ZrGeN2 (P4/mmm) was studied in MACE-MPA-0 (machine-learned potential), where its elastic stiffness coefficient c44 equals 17.02 GPa and its Voigt-Reuss-Hill Poisson ratio ν_VRH equals 0.354.
CdZn4S3Se2 (#160) was studied in PET-MAD-S 1.6 (machine-learned potential), where its elastic stiffness coefficient c44 equals 22.63 GPa, its Voigt-Reuss-Hill Poisson ratio ν_VRH equals 0.317, its longitudinal wave velocity of the polycrystalline aggregate equals 4.628 km/s, its shear sound speed (polycrystalline) equals 2.396 km/s and its Debye temperature ΘD from the average sound velocity equals 285.3 K.
Within MACE-MPA-0 (machine-learned potential), alpha-quartz SiO2 (#154) is found to have an elastic stiffness coefficient c44 of 52.26 GPa, a Voigt-Reuss-Hill Poisson ratio ν_VRH of 0.069, a longitudinal wave velocity of the polycrystalline aggregate of 6.065 km/s, a shear sound speed (polycrystalline) of 4.128 km/s and a Debye temperature ΘD from the average sound velocity of 564.4 K. Measurements on SiO2 (P3221) find a C44 of 58.2 GPa (α-quartz, single crystal, constant electric field), a Poisson's ratio of 0.082 (trigonal, polycrystal, 293 K), a longitudinal speed of sound of 5900 m/s (quartz), a transverse speed of sound of 4.05 km/s (from the elastic constants, on a single crystal) and a Debye temperature of 574 K (low quartz, from elastic constants, from averaged shear and compressional velocities).
Within PET-MAD-S 1.6 (machine-learned potential), In2NP (#156) is found to have an elastic stiffness coefficient c44 of 27.29 GPa.
BaHg (#221) was studied in PBE, where its elastic stiffness coefficient c44 equals 14.78 GPa, its Voigt-Reuss-Hill Poisson ratio ν_VRH equals 0.266, its longitudinal wave velocity of the polycrystalline aggregate equals 2.317 km/s, its shear sound speed (polycrystalline) equals 1.309 km/s and its Debye temperature ΘD from the average sound velocity equals 129.4 K.
TiReFeNi (#99) was studied in MACE-MPA-0 (machine-learned potential), where its elastic stiffness coefficient c44 equals 84.88 GPa and its Voigt-Reuss-Hill Poisson ratio ν_VRH equals 0.384.
Within PET-MAD-S 1.6 (machine-learned potential), WSiC2 (#156) is found to have an elastic stiffness coefficient c44 of 45.04 GPa.
Within SevenNet-l3i5 (machine-learned potential), MnPtNi6 (#123) is found to have an elastic stiffness coefficient c44 of 101.9 GPa.
Within PBE, InI (Pm-3m) is found to have an elastic stiffness coefficient c44 of 4.40 GPa, a Voigt-Reuss-Hill Poisson ratio ν_VRH of 0.344, a longitudinal wave velocity of the polycrystalline aggregate of 2.206 km/s, a shear sound speed (polycrystalline) of 1.074 km/s and a Debye temperature ΘD from the average sound velocity of 107.1 K.
Zr4ZnGeC2 (P-6m2) was studied in SevenNet-0 (machine-learned potential), where its elastic stiffness coefficient c44 equals 46.45 GPa.
Pb2NI (R-3m) was studied in SevenNet-0 (machine-learned potential), where its elastic stiffness coefficient c44 equals 18.55 GPa, its Voigt-Reuss-Hill Poisson ratio ν_VRH equals 0.401, its longitudinal wave velocity of the polycrystalline aggregate equals 2.688 km/s, its shear sound speed (polycrystalline) equals 1.093 km/s and its Debye temperature ΘD from the average sound velocity equals 122.7 K.
SiGe (P63mc) (on the lattice of SiSn) was studied in LDA (remark: doubtful), where its elastic stiffness coefficient c44 equals 34.75 GPa, its Voigt-Reuss-Hill Poisson ratio ν_VRH equals -0.046, its longitudinal wave velocity of the polycrystalline aggregate equals 4.912 km/s, its shear sound speed (polycrystalline) equals 3.548 km/s and its Debye temperature ΘD from the average sound velocity equals 384.4 K.
Within PET-MAD-S 1.6 (machine-learned potential), PbMgS2 (#166) is found to have an elastic stiffness coefficient c44 of 43.31 GPa, a Voigt-Reuss-Hill Poisson ratio ν_VRH of 0.255, a longitudinal wave velocity of the polycrystalline aggregate of 4.515 km/s, a shear sound speed (polycrystalline) of 2.588 km/s and a Debye temperature ΘD from the average sound velocity of 305.1 K.
Within PET-OMat-S (machine-learned potential), BaSnPCl (R3m) is found to have an elastic stiffness coefficient c44 of 3.47 GPa.
Al4P2AsSb (R3m) was studied in PET-OMat-S (machine-learned potential), where its elastic stiffness coefficient c44 equals 32.32 GPa, its Voigt-Reuss-Hill Poisson ratio ν_VRH equals 0.267, its hardness (Vickers, empirical estimate) equals 5.462 GPa, its longitudinal wave velocity of the polycrystalline aggregate equals 5.946 km/s, its shear sound speed (polycrystalline) equals 3.351 km/s and its Debye temperature ΘD from the average sound velocity equals 386.8 K.
Sc2YN3 (#139) was studied in PET-MAD-S 1.6 (machine-learned potential), where its elastic stiffness coefficient c44 equals 144.7 GPa, its Voigt-Reuss-Hill Poisson ratio ν_VRH equals 0.168, its longitudinal wave velocity of the polycrystalline aggregate equals 8.572 km/s, its shear sound speed (polycrystalline) equals 5.417 km/s and its Debye temperature ΘD from the average sound velocity equals 763.8 K.
Within PBEsol, As2Sn2O7 (#227) is found to have an elastic stiffness coefficient c44 of 60.93 GPa, a Voigt-Reuss-Hill Poisson ratio ν_VRH of 0.306, a longitudinal wave velocity of the polycrystalline aggregate of 6.614 km/s, a shear sound speed (polycrystalline) of 3.496 km/s and a Debye temperature ΘD from the average sound velocity of 506.0 K.
L10 PdPt (P4/mmm) was studied in EAM (force field), where its elastic stiffness coefficient c44 equals 84.68 GPa, its Voigt-Reuss-Hill Poisson ratio ν_VRH equals 0.390, its longitudinal wave velocity of the polycrystalline aggregate equals 4.566 km/s, its shear sound speed (polycrystalline) equals 1.941 km/s and its Debye temperature ΘD from the average sound velocity equals 266.4 K.
MgZn2O3 (P3m1) was studied in rigid-ion Morse (force field), where its elastic stiffness coefficient c44 equals 30.41 GPa, its Voigt-Reuss-Hill Poisson ratio ν_VRH equals 0.385, its longitudinal wave velocity of the polycrystalline aggregate equals 6.273 km/s, its shear sound speed (polycrystalline) equals 2.715 km/s and its Debye temperature ΘD from the average sound velocity equals 401.0 K.
Ti3W3SiGe2 (P-62m) was studied in PET-OMat-S (machine-learned potential), where its elastic stiffness coefficient c44 equals 95.33 GPa.
Within SevenNet-l3i5 (machine-learned potential), Mn2Ni4HgSi (#166) is found to have an elastic stiffness coefficient c44 of 22.78 GPa.
Within PET-OMAD-S (machine-learned potential), InScN2 (P-4m2) is found to have an elastic stiffness coefficient c44 of 55.08 GPa.
Pd (#225) was studied in PBE, where its elastic stiffness coefficient c44 equals 64.79 GPa, its Voigt-Reuss-Hill Poisson ratio ν_VRH equals 0.382, its longitudinal wave velocity of the polycrystalline aggregate equals 4.423 km/s, its shear sound speed (polycrystalline) equals 1.934 km/s and its Debye temperature ΘD from the average sound velocity equals 261.9 K. In the lab, it shows a C44 of 71.7 GPa (fcc, 298 K), a Poisson's ratio of 0.394 (fcc, 298 K, annealed), a longitudinal speed of sound of 4.64 km/s (cubic, 0 K), a transverse speed of sound of 1900 m/s, or 1.9 km/s (fcc) and a Debye temperature of 274 K (low-temperature value).
Within PET-MAD-S 1.6+D3(BJ) (machine-learned potential), Al3PAs2 (#156) is found to have an elastic stiffness coefficient c44 of 37.08 GPa, a Voigt-Reuss-Hill Poisson ratio ν_VRH of 0.259, a hardness (Vickers, empirical estimate) of 6.393 GPa, a longitudinal wave velocity of the polycrystalline aggregate of 6.255 km/s, a shear sound speed (polycrystalline) of 3.568 km/s and a Debye temperature ΘD from the average sound velocity of 422.7 K.
PdNiAg2Sn4 (#164) was studied in SevenNet-l3i5 (machine-learned potential), where its elastic stiffness coefficient c44 equals 25.45 GPa, its Voigt-Reuss-Hill Poisson ratio ν_VRH equals 0.393, its longitudinal wave velocity of the polycrystalline aggregate equals 3.347 km/s, its shear sound speed (polycrystalline) equals 1.405 km/s and its Debye temperature ΘD from the average sound velocity equals 170.1 K.
Within SevenNet-l3i5 (machine-learned potential), GdGaO3 (R3c) is found to have an elastic stiffness coefficient c44 of 57.51 GPa.
ordered Hg0.5Zn0.5S (#156) was studied in PET-OMAD-S+D3(BJ) (machine-learned potential), where its elastic stiffness coefficient c44 equals 18.78 GPa.
Within PET-OMat-S (machine-learned potential), Mg10ZnPb (P-62m) is found to have an elastic stiffness coefficient c44 of 10.61 GPa.
t-Te was studied in PET-OMat-S (machine-learned potential) (remark: doubtful: it relaxed to a cell whose proportions differ from the given one's by over 8%), where its elastic stiffness coefficient c44 equals 22.73 GPa, its Voigt-Reuss-Hill Poisson ratio ν_VRH equals 0.295, its longitudinal wave velocity of the polycrystalline aggregate equals 2.567 km/s, its shear sound speed (polycrystalline) equals 1.385 km/s and its Debye temperature ΘD from the average sound velocity equals 140.5 K. When it is measured, the C44 is 31.8 GPa (single crystal), the Poisson's ratio is 0.33 (hexagonal), the longitudinal speed of sound is 2610 m/s (hexagonal, 293 K), the transverse speed of sound is 1.41 km/s (polycrystal, 98% dense, ultrasonic pulse-echo) and the Debye temperature is 153 K (trigonal).
Within SevenNet-l3i5 (machine-learned potential), La5YO9 (P3m1) is found to have an elastic stiffness coefficient c44 of 52.59 GPa, a Voigt-Reuss-Hill Poisson ratio ν_VRH of 0.387, a longitudinal wave velocity of the polycrystalline aggregate of 4.889 km/s, a shear sound speed (polycrystalline) of 2.099 km/s and a Debye temperature ΘD from the average sound velocity of 279.3 K.
ordered HgS0.5Se0.5 (#186) was studied in PBEsol, where its elastic stiffness coefficient c44 equals 12.16 GPa, its Voigt-Reuss-Hill Poisson ratio ν_VRH equals 0.378, its longitudinal wave velocity of the polycrystalline aggregate equals 3.088 km/s, its shear sound speed (polycrystalline) equals 1.369 km/s and its Debye temperature ΘD from the average sound velocity equals 152.9 K.
SrGe2Si2 (#164) was studied in MACE-MPA-0 (machine-learned potential), where its elastic stiffness coefficient c44 equals 30.45 GPa, its Voigt-Reuss-Hill Poisson ratio ν_VRH equals 0.361, its longitudinal wave velocity of the polycrystalline aggregate equals 3.930 km/s, its shear sound speed (polycrystalline) equals 1.834 km/s and its Debye temperature ΘD from the average sound velocity equals 216.5 K.